Task: estimate the DFT-PBEsol result for IrCo2Ni (P-6m2, No. 187).
Answer: volume 11.7 Å³ per atom

Task: estimate the DFT-r2SCAN result for SnPbHf2O6 (Amm2, No. 38) (+1% biaxial strain in the (010) plane).
Answer: longest distance from Sn to its first shell of neighbours 2.158 Å and strain normal to the (010) plane -0.759 %

Q: What does SCAN give for hexagonal diamond Si (P63/mmc)?
A: The computed smallest direct gap is 1.438 eV.
In experiments on Si (Fd-3m), the smallest direct gap is 3.3 eV (298 K).

Task: estimate the DFT-r2SCAN result for W3MoGeSi7 (Pm, No. 6) (-1% biaxial strain in the (010) plane).
Answer: lattice constant a 4.493 Å, lattice constant b 4.579 Å, lattice constant c 7.810 Å, density 9.473 g/cm³, mean distance to the nearest neighbour 2.564 Å and shortest distance from Ge to its first shell of neighbours 2.594 Å

Task: estimate the HSE06@PBE result for CdZnGe2O6 (R3, No. 146) (on the lattice of CdZnHf2O6).
Answer: computed smallest direct gap 2.412 eV

Task: estimate the DFT-PBE result for BaAuFeAs2 (F222, No. 22).
Answer: density of states within about 0.4 eV of the Fermi level 0.473 states/eV per atom and largest spin moment on one atom 2.851 μB

Q: What does PET-OMAD-S (machine-learned potential) give for Ca6PBiCl6 (P4/mmm, No. 123)?
A: The shear modulus (Hill average) is 24.15 GPa, the Young's modulus (Hill average) is 59.69 GPa, the elastic constant C11 is 89.67 GPa, the elastic constant C12 is 11.55 GPa, the elastic constant C13 is 11.91 GPa and the elastic constant C33 is 89.02 GPa.

Task: estimate the DFT-PBEsol result for Li2CrO3 (Cc, No. 9) (remark: doubtful: it includes the strain energy of another functional's geometry).
Answer: formation energy -2.08 eV per atom

Task: estimate the DFT-r2SCAN result for Al4P3As (Amm2, No. 38) (-1.2% uniaxial strain along [010]).
Answer: computed band gap 1.64 eV

Q: What does PBE+U give for BaSrCoNiO5 (Pmmm, No. 47) (at 6 GPa) (remark: doubtful: the cell isn't fully relaxed)?
A: The volume is 12.5 Å³ per atom.

Task: estimate the DFT-PBEsol result for NiPt (R-3m, No. 166) (spins ferromagnetic).
Answer: formation energy 0.02 eV per atom
In experiments on NiPt (P4/mmm), the formation enthalpy is -19 kJ/mol (298 K, calorimetry).

Q: What does DFT-PBE give for SnSiO4 (I-4m2, No. 119) (remark: without LO-TO splitting)?
A: The highest zone-center phonon is 807 cm⁻¹.

Q: What does DFT-r2SCAN give for KLiH2S2 (P-4m2, No. 115) (at 8 GPa)?
A: The electron effective mass is 0.34 electron masses.

Task: estimate the HSE06@PBE result for In2AlGaO6 (Cm) (+1.6% biaxial strain in the (001) plane).
Answer: computed band gap 3.32 eV

Task: estimate the EAM (force field) result for Fe2CoPd5 (P4/mmm, No. 123) (-0.75% biaxial strain in the (100) plane).
Answer: volume 13.6 Å³ per atom

Task: estimate the PET-OMAD-S+D3(BJ) (machine-learned potential) result for In4GaAs3Sb2 (Cm, No. 8) (remark: without LO-TO splitting).
Answer: highest zone-center phonon 247 cm⁻¹

Q: What does DFT-PBE give for Al3Ni2 (R-3m) (+2% uniaxial strain along [0001])?
A: The volume is 13.8 Å³ per atom.

Task: estimate the DFT-PBE result for Sr3HfTi2O9 (P4/mmm, No. 123) (remark: doubtful).
Answer: hole mass (harmonic mean over directions) 1.882 m_e

Task: estimate the DFT-PBE result for MgSnO2 (Imma) (Imm2 order).
Answer: volume 18.1 Å³ per atom

Q: What does DFT-PBEsol give for Heusler MnFe2Ge (remark: not the ground state)?
A: The formation energy is -0.16 eV per atom.

Q: What does DFT-PBEsol give for tetragonal strontium dicarbide (I4/mmm, No. 139)?
A: The computed band gap is 1.41 eV.

Q: What does WC give for Ta2TiN3 (P-6m2, No. 187) (at 4 GPa)?
A: The density of states within about 0.2 eV of the Fermi level is 0.404 states/eV per atom.

Task: estimate the r2SCANh result for orthorhombic La2TiO5 (+2.4% uniaxial strain along [100]).
Answer: computed smallest direct gap 4.870 eV

Task: estimate the AM05 result for CdO (cadmium(II) oxide) (Fm-3m, No. 225).
Answer: formation energy -1.12 eV per atom
Experiment gives it a formation enthalpy of -63 kcal/mol (291 K).

Task: estimate the PET-MAD-S 1.6 (machine-learned potential) result for In2Ga2P3F3 (R3, No. 146).
Answer: elastic constant C11 98.84 GPa, elastic constant C12 44.96 GPa, elastic constant C13 19.55 GPa, elastic constant C33 52.52 GPa and elastic constant C44 -1.06 GPa

Q: What does DFT-PBE give for CoPt2Cu (Pmmm, No. 47)?
A: The magnetic moment is 0.65 μB per atom.

Q: What does DFT-PBEsol give for MgZn2O3 (P-3m1, No. 164)?
A: The volume is 9.6 Å³ per atom.

Task: estimate the DFT-HSE06 result for GeSi2O6 (C2, No. 5) (+2.4% uniaxial strain along [100], other dimensions held).
Answer: computed band gap 6.42 eV

Task: estimate the PET-OMat-S (machine-learned potential) result for CoFe (P-6m2, No. 187) (+2.25% shear strain between [0001] and [11-20]) (remark: not the ground state).
Answer: energy relative to the unstrained cell 2.152 meV/atom and shear stress 2.895 GPa

Task: estimate the PET-OMat-S (machine-learned potential) result for ZrMg3 (Pm-3m).
Answer: formation energy 0.05 eV per atom

Q: What does DFT (LDA) give for L10 FePt (P4/mmm) (-0.5% biaxial strain in the (001) plane) (remark: doubtful)?
A: The density of states within about 0.2 eV of the Fermi level is 0.780 states/eV per atom and the mean Fermi velocity is 4.328 10⁵ m/s.

Q: What does DFT-PBE give for SrPbZrHfO6 (Pm, No. 6) (remark: doubtful)?
A: The electron effective mass is 1.14 electron masses.